compound	symmetry	case	theory	remark	result	lab value
Pb3Cd3S4Se2	Cm	-	r2SCAN0	-	computed widest gap near the Fermi level 2.577 eV; computed gap between filled and empty levels 2.577 eV	-
MgMn<sub>2</sub>P<sub>2</sub>O<sub>8</sub>F<sub>2</sub>	P1, no. 1	neutral vacancy on the Mn sublattice (site 2 of 2), 30 atoms per supercell	GGA-PBEsol	doubtful: the cell isn't fully relaxed	computed widest gap near the Fermi level 0.518 eV; computed gap between filled and empty levels 0.311 eV	-
CsInBr<sub>2</sub>	C2/c, no. 15	neutral vacancy on the Br sublattice, 32 atoms per supercell	r²SCAN	-	computed widest gap near the Fermi level 1.533 eV; computed gap between filled and empty levels 0.937 eV	-
Mg<sub>2</sub>CdZnS<sub>4</sub>	P3m1, no. 156	neutral Mg self-interstitial, 48 atoms per supercell	AM05	-	computed widest gap near the Fermi level 1.314 eV; computed gap between filled and empty levels 1.314 eV	-
MgCd<sub>2</sub>ZnO<sub>4</sub>	C2/m, no. 12	-	HSE	-	computed widest gap near the Fermi level 2.122 eV; computed gap between filled and empty levels 2.122 eV	-
Cu3Nb2O8	P-1	Ru substituting for Cu (site 1 of 2), 1 in 6	HISS	not the ground state; doubtful: the cell isn't fully relaxed	computed widest gap near the Fermi level 1.715 eV; computed gap between filled and empty levels 1.715 eV; net spin moment of the cell 5 μB; largest spin moment on one atom 1.358 μB	Cu3Nb2O8 (P-1): band gap = 2.5 eV (film, 145 nm, 295 K, UV-vis absorption edge)
CsKZn<sub>2</sub>As<sub>2</sub>	P-3m1, no. 164	neutral Cu interstitial, 24 atoms per supercell	r²SCAN	-	computed widest gap near the Fermi level 0.314 eV; computed gap between filled and empty levels 0.000 eV	-
SnPt2SSe5	P3m1	neutral Se-on-Pt antisite (next to 6 Se), 36-atom cell	HSE06+D3(BJ)	-	computed widest gap near the Fermi level 0.511 eV; computed gap between filled and empty levels 0.511 eV	-
Al<sub>4</sub>CO<sub>4</sub>	Cmc2<sub>1</sub>, no. 36	C-site Cl, substitution level 1/4	r2SCANh	doubtful	computed widest gap near the Fermi level 1.607 eV	-
Ag4SSe	P4mm	-	r2SCAN0	-	computed widest gap near the Fermi level 2.127 eV; computed gap between filled and empty levels 2.127 eV	-
ZrSn<sub>4</sub>S<sub>2</sub>Se<sub>8</sub>	P1, no. 1	neutral vacancy on the Se sublattice (site 2 of 8), 30 atoms per supercell	DFT-LDA	-	computed widest gap near the Fermi level 0.270 eV; computed gap between filled and empty levels 0.270 eV	-
AgCu<sub>2</sub>PS<sub>4</sub>	I-42m, no. 121	Cu-site Mn, substitution level 1/8	r²SCAN	-	computed widest gap near the Fermi level 1.040 eV; computed gap between filled and empty levels 0.218 eV	-
2H-BaNiO3	P63/mmc	-	evGW0@r2SCAN	-	computed widest gap near the Fermi level 3.391 eV; computed gap between filled and empty levels 3.391 eV	-
wolframite-type InVO<sub>4</sub>	P2/c, no. 13	In-site Hf, substitution level 1/4	HSEsol	doubtful	computed widest gap near the Fermi level 1.530 eV	-
Sc<sub>2</sub>CrH<sub>6</sub>	Fm-3m, no. 225	-	HSE	-	computed widest gap near the Fermi level 1.435 eV; computed gap between filled and empty levels 1.435 eV	-
H<sub>2</sub>MnPCO<sub>6</sub>	C2/m, no. 12	P-site Si, substitution level 1/4	HSE	-	computed widest gap near the Fermi level 3.003 eV; computed gap between filled and empty levels 0.054 eV; net spin moment of the cell 19 μB; largest spin moment on one atom 4.415 μB	-
CoCl3	-	neutral Cl-on-Co antisite in a sheet, 32-atom cell	HSE06+SOC	-	computed widest gap near the Fermi level 1.663 eV; computed gap between filled and empty levels 1.432 eV; net spin moment of the cell 1.999 μB; largest spin moment on one atom 0.479 μB; largest orbital moment on one atom, in size 0.011 μB	-
InGa3Al2As6	C2	Tl substituting for Ga (site 1 of 2), 1 in 12	DD-r2SCANH	-	computed widest gap near the Fermi level 1.664 eV; computed gap between filled and empty levels 1.664 eV	-
ordered Cd<sub>0.75</sub>Hg<sub>0.25</sub>S	Pm, no. 6	Cd-site Mn (site 2 of 3), substitution level 1/12	HSE	-	computed widest gap near the Fermi level 1.626 eV; computed gap between filled and empty levels 1.626 eV; net spin moment of the cell 5 μB; largest spin moment on one atom 4.495 μB	-
ordered CdS<sub>0.5</sub>Te<sub>0.5</sub>	P3m1, no. 156	S-site As (site 2 of 3), substitution level 1/9	r²SCAN	-	computed widest gap near the Fermi level 0.777 eV; computed gap between filled and empty levels 0.000 eV	-
In<sub>3</sub>Ga<sub>4</sub>AsSb<sub>6</sub>	P1, no. 1	-	PBEsol0	-	computed widest gap near the Fermi level 0.879 eV; computed gap between filled and empty levels 0.879 eV	-
CsB3H3	Fm-3m	C substituting for B, 1 in 24	rSCAN	-	computed widest gap near the Fermi level 4.312 eV; computed gap between filled and empty levels 0.000 eV	-
K<sub>2</sub>Te<sub>3</sub>	Pnma, no. 62	K-site Rb, substitution level 1/24	LC-ωPBE	-	computed widest gap near the Fermi level 6.077 eV; computed gap between filled and empty levels 6.077 eV	-
Gd2GeO5	P21/c	-	HSE	-	computed widest gap near the Fermi level 5.478 eV; computed gap between filled and empty levels 5.478 eV; largest spin moment on one atom 6.846 μB	-
Lu<sub>2</sub>SiO<sub>5</sub>	P2<sub>1</sub>/c, no. 14	Lu-site Ce (site 2 of 2), substitution level 1/8	HSE	doubtful	computed widest gap near the Fermi level 3.572 eV	undoped Lu2SiO5 (C2/c): optical gap = 6.6 eV (8 K)
Ag<sub>3</sub>P<sub>11</sub>	Cm, no. 8	Ag-site Au (site 3 of 3), substitution level 1/6	EV93	-	computed widest gap near the Fermi level 0.888 eV; computed gap between filled and empty levels 0.888 eV	-
BeCdZn<sub>2</sub>S<sub>4</sub>	R3m, no. 160	neutral Cd on the Zn site (site 2 of 2), 32 atoms per supercell	GGA-PBEsol	-	computed widest gap near the Fermi level 1.695 eV; computed gap between filled and empty levels 1.695 eV	-
BaSr<sub>2</sub>MoN<sub>4</sub>	Pmn2<sub>1</sub>, no. 31	N-site O (site 1 of 3), substitution level 1/16	r²SCAN	-	computed widest gap near the Fermi level 1.940 eV; computed gap between filled and empty levels 0.406 eV	-
Bi<sub>2</sub>S<sub>3</sub>O<sub>12</sub>	C2/c, no. 15	-	HSE	-	computed widest gap near the Fermi level 6.017 eV; computed gap between filled and empty levels 6.017 eV	-
BaPbHf<sub>2</sub>O<sub>6</sub>	Amm2, no. 38	-	HSE	-	computed widest gap near the Fermi level 5.105 eV; computed gap between filled and empty levels 5.105 eV	-
CuAu-ordered CuAlS<sub>2</sub>	-	S-site O, substitution level 1/32	r2SCAN+rVV10	-	computed widest gap near the Fermi level 1.795 eV; computed gap between filled and empty levels 1.795 eV	undoped CuAlS2 (I-42d): band gap = 3.5 eV (optical absorption and thermoreflectance)
SnPSe3	P21/c	-	DFT-LDA	-	computed widest gap near the Fermi level 1.044 eV; computed gap between filled and empty levels 1.044 eV	band gap = 1.73 eV (single crystal)